Calculated properties

Ba2LaO3 (Immm), (001) surface, 11.5 Å film
functional: hybrid DFT (HSE06)
calculated band gap: 0.00 eV

tetragonal W2Ag2CuAl3 (P4mm, #99), tungsten-site zirconium (Zr_W) (next to 4 Ag, 4 Al and 4 Cu), 1 in 8
functional: DFT (r2SCAN)
substitution energy: -1.57 eV

orthorhombic La2Pt4PdGa3 (C222, #21)
functional: DFT (r2SCAN)
lattice constant a: 5.852 Å
lattice constant b: 5.862 Å
lattice constant c: 11.32 Å

vacancy-ordered double perovskite Rb2ZrCl6
functional: DFT (LDA)
remark: doubtful: it includes the strain energy of another functional's geometry
energy of formation: -2.15 eV/atom

Cd2ZnSe3 (Imm2), (010) surface, 12.6 Å film
functional: HSE12
calculated smallest direct gap: 2.418 eV
observed: bulk Cd2ZnSe3 (alloy, P63mc): band gap = 1.99 eV (295 K, photoluminescence)

orthorhombic La2Ni3Pd4 (Fmmm, #69)
functional: DFT (PBEsol)
density of states within about 0.4 eV of the Fermi level: 0.898 states/eV per atom

triclinic Y3TaO7 (P-1, #2), oxygen-site nitrogen (N_O) (site 1 of 7), 1 in 28
functional: DFT (PBEsol)
net spin moment of the cell: 1 μB
largest spin moment on one atom: 0.610 μB

MoCuAl4 (I4/mmm), Ge substituting for Al, 1 in 16
functional: HISS
density of states within about 0.4 eV of the Fermi level: 0.159 states/eV per atom

MgZnMo2N4 (P-3m1), neutral Mo vacancy, 32-atom cell
functional: DSH
remark: doubtful
net spin moment of the cell: 0.222 μB
largest spin moment on one atom: 0.145 μB

triclinic Pd13Si2 (P-1, #2), silicon-site bismuth (Bi_Si), 1 in 4
functional: DFT (r2SCAN)
density of states within about 0.4 eV of the Fermi level: 0.819 states/eV per atom

tetragonal LaSc2Al2 (P4/mbm, #127), (1 0 0) facet, 17.0 Å film
functional: HISS+SOC
calculated band gap: 0.00 eV

Ta2CrRu (Fm-3m), neutral Ru-on-Ta antisite, 32-atom cell
functional: MS-PBEl
density of states within about 0.4 eV of the Fermi level: 0.505 states/eV per atom

orthorhombic SrMgAg (Pnma, #62), (1 0 0) facet, 7.7 Å film
functional: HSEsol
remark: doubtful: it includes the strain energy of another functional's geometry
surface energy: 0.69 J/m2

SrCaZn2Si2 (P-3m1), neutral Si vacancy, 24-atom cell
functional: DFT (r2SCAN)
mean outward shift of the defect site's first shell of neighbours: 0.085 Å
largest shift of a host atom: 0.086 Å

CaRu2GeAs (I4mm)
functional: SevenNet-l3i5 (machine-learned potential)
shear modulus (Hill average): 36.00 GPa
Young's modulus (Hill average): 96.70 GPa
elastic constant C11: 169.7 GPa
elastic constant C12: 82.22 GPa
elastic constant C13: 74.93 GPa
elastic constant C33: 130.6 GPa

PtNi3GeSi3 (R3), neutral Pt vacancy, 32-atom cell, from the pure elements
functional: hybrid DFT (HSE06)
remark: doubtful: it includes the strain energy of another functional's geometry
defect formation energy: 1.29 eV